tetragonal TaRhPtZn [I-4m2] by PBEsol -> formation energy per atom -0.61 eV atom⁻¹
orthorhombic Cd4SSeTe2 [Amm2] by PBEsol -> density 5.611 g/cm³, mean distance to the closest neighbouring atom 2.639 angstrom
cubic CrMn2Pt [Fm-3m] by PBEsol (remark: doubtful) -> mean atomic volume 13.1 A^3/atom
tetragonal Li2MoS4 [I-42m] by rev-vdW-DF2 -> theoretical direct gap Eg,dir 1.615 eV
rhombohedral SnGeSe2 [R-3m] by PET-OMAD-S (machine-learned potential) -> mean atomic volume 23.8 A^3/atom
monoclinic TaAlSi [P2_1/m], +1.5% biaxial strain in the (010) plane, other dimensions held by PBEsol -> DOS near EF (about ±0.4 eV) 0.389 states/eV per atom, elastic strain energy 6.630 meV atom⁻¹, average in-plane stress (tensile positive) 4.672 GPa
monoclinic La4Y2Ge3Se3 [C2/m] by r2SCAN -> DOS near EF (about ±0.4 eV) 0.322 states/eV per atom
orthorhombic NbW2CoAl2 [Pmma] by r2SCAN -> DOS near EF (about ±0.4 eV) 0.732 states/eV per atom
thiourea (CH4N2S) [Pnma], at 4 GPa by HSE06+D3 -> theoretical electronic band gap 4.21 eV
tetragonal FeCo2Al [P4/mmm] by r2SCAN -> DOS near EF (about ±0.2 eV) 0.229 states/eV per atom, ⟨vF⟩ 5.774 10⁵ m/s, spin polarisation of the electronic states near the Fermi level 60.25 %, largest local magnetic moment (spin contribution) 2.929 μ_B [experiment: CoFe0.5Al0.5 (Pm-3m): ordered moment 2.68 μB (film, 10 nm, for Fe, 300 K, XMCD sum rules)]
rhombohedral Sc2InSbO6 [R3] by PBEsol -> mean atomic volume 12.6 A^3/atom
LaMnTiSi2 [I-4m2] by r2SCAN (remark: doubtful) -> formation energy per atom -0.67 eV atom⁻¹